copper(II) orthoarsenate (P1̄, #2) / r2SCAN shifted to the HSE06 gap / n∞ 1.91 / high-frequency dielectric constant ε∞ 3.64 / refractive index at 589 nm 1.96 / long-wavelength Δn 0.191 / optical anisotropy Δn (589 nm) 0.227 / Abbe no. 24; vs lab value: Cu3(AsO4)2 (lammerite, P21/c): refractive index = 1.9 (at 589 nm)
CrCu₂Se₄ (I4̄2m, #121) / r2SCAN+rVV10 shifted to the HSE06 gap / n∞ 3.39 / high-frequency dielectric constant ε∞ 11.5 / refractive index at 589 nm 3.49 / long-wavelength Δn 0.236 / optical anisotropy Δn (589 nm) 0.626 / optical absorption edge at 1 μm⁻¹ (direct transitions only) 1.16 eV
C18H8O2S2 (P21/c) / r2SCAN+rVV10 shifted to the HSE06 gap / n∞ 2.22 / high-frequency dielectric constant ε∞ 4.94 / refractive index at 589 nm 2.68 / long-wavelength Δn 0.906 / optical anisotropy Δn (589 nm) 1.556 / optical absorption edge at 1 μm⁻¹ (direct transitions only) 2.22 eV
dibismuth triselenide (R3̄c, #167) / r2SCAN shifted to the HSE06 gap + spin-orbit coupling / n∞ 4.37 / high-frequency dielectric constant ε∞ 19.1 / refractive index at 589 nm 4.47 / long-wavelength Δn 0.039 / optical anisotropy Δn (589 nm) 0.186 / optical absorption edge at 1 μm⁻¹ (direct transitions only) 0.81 eV; vs lab value: Bi2Se3 (R-3m): electronic permittivity = 29 (single crystal, in the basal plane, infrared optics)
Au₂CaF₈ (I422, #97) / r2SCAN shifted to the HSE06 gap / n∞ 1.64 / high-frequency dielectric constant ε∞ 2.69 / refractive index at 589 nm 1.66 / long-wavelength Δn 0.104 / optical anisotropy Δn (589 nm) 0.113 / Abbe no. 41
Cs2NaTlAs2 (Ibam) / r2SCAN+rVV10 shifted to the HSE06 gap / n∞ 2.91 / high-frequency dielectric constant ε∞ 8.46 / refractive index at 589 nm 3.65 / long-wavelength Δn 0.265 / optical anisotropy Δn (589 nm) 0.402 / optical absorption edge at 1 μm⁻¹ (direct transitions only) 1.34 eV
Pb₂RaS₃ (Immm, #71) / r2SCAN+rVV10 shifted to the HSE06 gap / n∞ 2.92 / high-frequency dielectric constant ε∞ 8.54 / refractive index at 589 nm 3.42 / long-wavelength Δn 0.153 / optical anisotropy Δn (589 nm) 0.497 / optical absorption edge at 1 μm⁻¹ (direct transitions only) 2.28 eV
Fe₃MnBi₄O₁₂ (P1, #1) / r2SCAN+U shifted to the HSE06 gap / n∞ 2.42 / high-frequency dielectric constant ε∞ 5.87 / refractive index at 589 nm 2.54 / long-wavelength Δn 0.097 / optical anisotropy Δn (589 nm) 0.117 / optical absorption edge at 1 μm⁻¹ (direct transitions only) 2.82 eV
C₁₂H₁₁N₃O₅ (P2₁, #4) / r2SCAN+rVV10 shifted to the HSE06 gap / n∞ 1.83 / high-frequency dielectric constant ε∞ 3.33 / refractive index at 589 nm 1.90 / long-wavelength Δn 0.187 / optical anisotropy Δn (589 nm) 0.202 / Abbe no. 12
Cd₂MgO₃ (Cc, #9) / r2SCAN shifted to the HSE06 gap / n∞ 1.99 / high-frequency dielectric constant ε∞ 3.97 / refractive index at 589 nm 2.31 / long-wavelength Δn 0.009 / optical anisotropy Δn (589 nm) 0.030 / optical absorption edge at 1 μm⁻¹ (direct transitions only) 2.05 eV
GaNiIO₆ (P3̄1c, #163) / r2SCAN shifted to the HSE06 gap / n∞ 1.99 / high-frequency dielectric constant ε∞ 3.94 / refractive index at 589 nm 2.03 / long-wavelength Δn 0.048 / optical anisotropy Δn (589 nm) 0.044 / Abbe no. 32
RbAlSe₂O₈ (P3̄, #147) / r2SCAN shifted to the HSE06 gap / n∞ 1.64 / high-frequency dielectric constant ε∞ 2.70 / refractive index at 589 nm 1.66 / long-wavelength Δn 0.011 / optical anisotropy Δn (589 nm) 0.013 / Abbe no. 57
MgTiN2 (Pnma) / r2SCAN shifted to the HSE06 gap / n∞ 2.64 / high-frequency dielectric constant ε∞ 6.97 / refractive index at 589 nm 2.92 / long-wavelength Δn 0.127 / optical anisotropy Δn (589 nm) 0.254 / optical absorption edge at 1 μm⁻¹ (direct transitions only) 2.08 eV
C₁₅H₁₆N₂S (P1̄, #2) / r2SCAN+rVV10 shifted to the HSE06 gap / n∞ 1.81 / high-frequency dielectric constant ε∞ 3.29 / refractive index at 589 nm 1.87 / long-wavelength Δn 0.306 / optical anisotropy Δn (589 nm) 0.353 / Abbe no. 19
AgGa5S8 (P-42m) / r2SCAN shifted to the HSE06 gap / n∞ 2.36 / high-frequency dielectric constant ε∞ 5.56 / refractive index at 589 nm 2.48 / long-wavelength Δn 0.048 / optical anisotropy Δn (589 nm) 0.056 / optical absorption edge at 1 μm⁻¹ (direct transitions only) 2.67 eV
IrHfCaO₆ (P3̄1c, #163) / r2SCAN shifted to the HSE06 gap / n∞ 2.38 / high-frequency dielectric constant ε∞ 5.68 / refractive index at 589 nm 2.96 / long-wavelength Δn 0.265 / optical anisotropy Δn (589 nm) 0.596 / optical absorption edge at 1 μm⁻¹ (direct transitions only) 2.10 eV
NaSiBO₄ (P6₃, #173) / r2SCAN shifted to the HSE06 gap / n∞ 1.57 / high-frequency dielectric constant ε∞ 2.46 / refractive index at 589 nm 1.58 / long-wavelength Δn 0.006 / optical anisotropy Δn (589 nm) 0.006 / Abbe no. 92; vs lab value: NaSiBO4 (isometric): refractive index = 1.572 (at 589 nm)
C5H12O4 (I-4) / r2SCAN+rVV10 shifted to the HSE06 gap / n∞ 1.57 / high-frequency dielectric constant ε∞ 2.48 / refractive index at 589 nm 1.58 / long-wavelength Δn 0.026 / optical anisotropy Δn (589 nm) 0.025 / Abbe no. 80
PaTl₂NaSe₄ (P2/m, #10) / r2SCAN+rVV10 shifted to the HSE06 gap / n∞ 2.69 / high-frequency dielectric constant ε∞ 7.26 / refractive index at 589 nm 3.01 / long-wavelength Δn 0.349 / optical anisotropy Δn (589 nm) 0.513 / optical absorption edge at 1 μm⁻¹ (direct transitions only) 2.33 eV
GaTa4Te6Se2 (Imm2) / r2SCAN+rVV10 shifted to the HSE06 gap / n∞ 3.78 / high-frequency dielectric constant ε∞ 14.3 / refractive index at 589 nm 3.37 / long-wavelength Δn 0.164 / optical anisotropy Δn (589 nm) 0.602 / optical absorption edge at 1 μm⁻¹ (direct transitions only) 1.04 eV
Lu(ClO₄)₃·3H₂O (P1̄, #2) / r2SCAN+rVV10 shifted to the HSE06 gap / n∞ 1.60 / high-frequency dielectric constant ε∞ 2.56 / refractive index at 589 nm 1.61 / long-wavelength Δn 0.014 / optical anisotropy Δn (589 nm) 0.014 / Abbe no. 75
Rb₃Cs₂AtO₆ (C2/m, #12) / r2SCAN shifted to the HSE06 gap / n∞ 1.80 / high-frequency dielectric constant ε∞ 3.25 / refractive index at 589 nm 1.86 / long-wavelength Δn 0.029 / optical anisotropy Δn (589 nm) 0.040 / optical absorption edge at 1 μm⁻¹ (direct transitions only) 3.03 eV
arsenic(V) fluoride (I4/m, #87) / r2SCAN+rVV10 shifted to the HSE06 gap / n∞ 1.47 / high-frequency dielectric constant ε∞ 2.16 / refractive index at 589 nm 1.48 / long-wavelength Δn 0.013 / optical anisotropy Δn (589 nm) 0.013 / Abbe no. 81
PbRaSi₂O₆ (Cmcm, #63) / r2SCAN shifted to the HSE06 gap / n∞ 1.77 / high-frequency dielectric constant ε∞ 3.13 / refractive index at 589 nm 1.80 / long-wavelength Δn 0.027 / optical anisotropy Δn (589 nm) 0.028 / Abbe no. 41
ZnYTlSe₃ (Cmcm, #63) / r2SCAN+rVV10 shifted to the HSE06 gap / n∞ 2.66 / high-frequency dielectric constant ε∞ 7.06 / refractive index at 589 nm 2.88 / long-wavelength Δn 0.044 / optical anisotropy Δn (589 nm) 0.050 / Abbe no. 9.0
AlAg₂BaF₈ (P1̄, #2) / r2SCAN shifted to the HSE06 gap / n∞ 2.13 / high-frequency dielectric constant ε∞ 4.54 / refractive index at 589 nm 1.48 / long-wavelength Δn 1.216 / optical anisotropy Δn (589 nm) 0.502 / optical absorption edge at 1 μm⁻¹ (direct transitions only) 0.94 eV
aluminium antimonate (I4₁md, #109) / r2SCAN shifted to the HSE06 gap / n∞ 1.86 / high-frequency dielectric constant ε∞ 3.46 / refractive index at 589 nm 1.89 / long-wavelength Δn 0.088 / optical anisotropy Δn (589 nm) 0.088 / Abbe no. 48
VCsHP₃O₁₀ (C2/c, #15) / r2SCAN+U shifted to the HSE06 gap / n∞ 1.60 / high-frequency dielectric constant ε∞ 2.56 / refractive index at 589 nm 1.62 / long-wavelength Δn 0.038 / optical anisotropy Δn (589 nm) 0.043 / Abbe no. 57
CH₂HgN₅ (P2₁/c, #14) / r2SCAN+rVV10 shifted to the HSE06 gap / n∞ 1.91 / high-frequency dielectric constant ε∞ 3.65 / refractive index at 589 nm 1.96 / long-wavelength Δn 0.396 / optical anisotropy Δn (589 nm) 0.433 / Abbe no. 25
VCrAl (I4mm) / r2SCAN shifted to the HSE06 gap / n∞ 4.58 / high-frequency dielectric constant ε∞ 21.0 / refractive index at 589 nm 5.12 / long-wavelength Δn 0.292 / optical anisotropy Δn (589 nm) 0.672 / optical absorption edge at 1 μm⁻¹ (direct transitions only) 1.12 eV
Ba2CuMoO6 (C2/m) / r2SCAN shifted to the HSE06 gap / n∞ 2.21 / high-frequency dielectric constant ε∞ 4.87 / refractive index at 589 nm 2.29 / long-wavelength Δn 0.113 / optical anisotropy Δn (589 nm) 0.145 / Abbe no. 18
PuLa₃Cs₃O₈ (R3̄m, #166) / r2SCAN shifted to the HSE06 gap / n∞ 1.82 / high-frequency dielectric constant ε∞ 3.33 / refractive index at 589 nm 1.86 / long-wavelength Δn 0.102 / optical anisotropy Δn (589 nm) 0.113 / Abbe no. 37